Calculated properties

crystal, space group, system, experimental value, functional, remark, result
InGaSb2, P3m1, -, -, RPBE+D3, -, volume 33 Å³ per atom
Hf₄Zr₃Sn, Pmm2, -, -, MACE-MPA-0 (machine-learned potential), -, shear modulus (Hill average) 35.89 GPa; Young's modulus (Hill average) 96.00 GPa
La₂Ru₃Pt₃B₄, P6/mmm, -, -, PBEsol, -, density of states within about 0.4 eV of the Fermi level 0.485 states/eV per atom
alpha-HGaO2, Pnma, -, -, PBE, doubtful, hole mass (harmonic mean over directions) 2.758 m_e
rhombohedral BaTiO₃, R3m, "(0001) biaxial strain, ε = +1.5%", -, rigid-ion Morse (force field), doubtful, "energy relative to the unstrained cell 6.524 meV/atom; mean in-plane stress, positive in tension 5.295 GPa"
GeScSbTe₄, I4̄m2, -0.75% strain applied along the [001] axis, -, LDA, -, volume 29 Å³ per atom
Mg2CdZnSe4, P4mm, -, -, PBEsol, -, volume 20 Å³ per atom
Fe₃PtNi₄, P4/mmm, +0.5% strain applied along the [001] axis, -, MACE-MPA-0 (machine-learned potential), -, "energy relative to the unstrained cell 0.195 meV/atom; uniaxial stress, positive in tension 1.055 GPa"
L12 Ni₃Pt, -, -, a = 3.65 Å (L1_2), PBEsol, -, density 13.21 g/cm³; mean distance to the nearest neighbour 2.546 Å; lattice constant a 3.600 Å; mean distance from the Pt site to its 12 nearest neighbours 2.546 Å
YInGa2Al2P6, Cm, -, -, LDA, -, electron effective mass 0.21 electron masses
ZrSiC₂, R3m, -, -, PET-MAD-S 1.6 (machine-learned potential), without LO-TO splitting, highest zone-center phonon 783 cm⁻¹
ordered Mg₀.₅Hg₀.₅S, R3m, -, -, revPBE+D3(BJ), -, hole mass (harmonic mean over directions) 0.336 m_e
MoPtS4, P-6m2, -, -, PBE+D3(BJ), -, formation energy -0.4 eV per atom
La7Co3, P63mc, -, -, PBE, -, calculated band gap 0.0 eV
Sr₃CdFe₂O₆, C2/m, -, -, PW91, -, volume 15 Å³ per atom
Na₂MnSiO₅, P4/nmm, -, -, PBE+U, -, formation energy -2.3 eV per atom
Cu₃NbSe₂S₂, Cmm2, -, -, PBEsol, doubtful, electron effective mass 1.10 electron masses
YScSi₂O₇, C2, -1% strain applied along the [100] axis, -, PBEsol, -, lowest optical phonon at the zone centre (negative if imaginary) 129.5 cm⁻¹; mean electronic relative permittivity 3.454; long-wavelength refractive index (mean over directions) 1.859
delta′-Ti₂N, -, -, Ti2N (P42/mnm): formation enthalpy -397.4 kJ/mol (handbook value quoted as experimental), PET-OMAD-S (machine-learned potential), -, formation energy -1.5 eV per atom
A15 Mo₃Ga, -, "(110) biaxial strain, ε = +1.2%", -, PBEsol, -, density 9.861 g/cm³; mean distance to the nearest neighbour 2.533 Å; shortest distance from Ga to its first shell of neighbours 2.732 Å; longest distance from Ga to its first shell of neighbours 2.774 Å; strain normal to the (110) plane -0.938 %
wurtzite CdSe, -, -, "shear modulus 15.3 GPa, Young's modulus 50 GPa, C11 74 GPa (single crystal, 298 K), C12 45.2 GPa (single crystal, 298 K), C13 38.9 GPa (hexagonal, single crystal, 298 K)", MS2, -, shear modulus (Hill average) 14.48 GPa; Young's modulus (Hill average) 39.70 GPa; elastic constant C11 71.78 GPa; elastic constant C12 44.20 GPa; elastic constant C13 37.52 GPa
YAlO3, R-3c, +1.5% biaxial strain in the (0001) plane, "unstrained YAlO3 (Pnma): refractive index 1.938 (at 589 nm), size of the birefringence 0.017 (single crystal, at 589 nm); unstrained YAlO3 (orthorhombic distorted perovskite (Pbnm), Pnma): electronic permittivity 3.7 (single crystal, along c, 300 K, spectroscopic ellipsometry)", PBE, -, lowest optical phonon at the zone centre (negative if imaginary) 52.58 cm⁻¹; mean electronic relative permittivity 4.252; long-wavelength refractive index (mean over directions) 2.062; birefringence (extraordinary less ordinary index) -0.056
Sr₆GaAs₅, P6₃/mcm, -, -, PBEsol, -, formation energy -1.0 eV per atom
Pb₅C₃Ge₂, P3m1, P = 0.5 GPa, -, r2SCAN, -, density of states within about 0.2 eV of the Fermi level 0.204 states/eV per atom
ZrNb₇, P2/m, -2.25% biaxial (100) strain at constant perpendicular cell length, -, PBEsol, -, calculated band gap 0.0 eV
In₅Sn, R32, -, -, SevenNet-l3i5 (machine-learned potential), doubtful: it relaxed to a cell whose proportions differ from the given one's by over 8%, volume 28 Å³ per atom
A15 Ta₃Si, -, -, -, SevenNet-l3i5 (machine-learned potential), -, shear modulus (Hill average) 92.88 GPa; Young's modulus (Hill average) 242.3 GPa; elastic constant C11 376.2 GPa; elastic constant C12 122.0 GPa; elastic constant C44 75.15 GPa; Poisson's ratio (Hill average) 0.305
ordered Al₀.₅Ga₀.₅P, P4̄m2, -, -, GFN1-xTB (tight binding), -, volume 22 Å³ per atom
ordered Sn₀.₂₅Ge₀.₅Si₀.₂₅O₂, Imm2, -, -, rigid-ion Morse (force field), -, lowest optical phonon at the zone centre (negative if imaginary) 117.7 cm⁻¹
ordered GeS₀.₅Se₀.₂₅Te₀.₂₅, Pm, -, -, GW (G0W0@PBEsol), "doubtful: the step to a band edge, which was taken from another method's bands, may not hold here", calculated band gap 0.4 eV
In₂AlP₃, P3m1, -, -, PBE, doubtful: it includes the strain energy of another functional's geometry, formation energy -0.3 eV per atom
TiNbN₂, Pmm2, using the TiWN₂ cell parameters, -, PBEsol, -, density of states within about 0.2 eV of the Fermi level 0.567 states/eV per atom; mean Fermi velocity 3.059 10⁵ m/s; shear modulus (Hill average) 205.4 GPa; Young's modulus (Hill average) 515.7 GPa; Poisson's ratio (Hill average) 0.256; longitudinal speed of sound in a polycrystal 9.307 km/s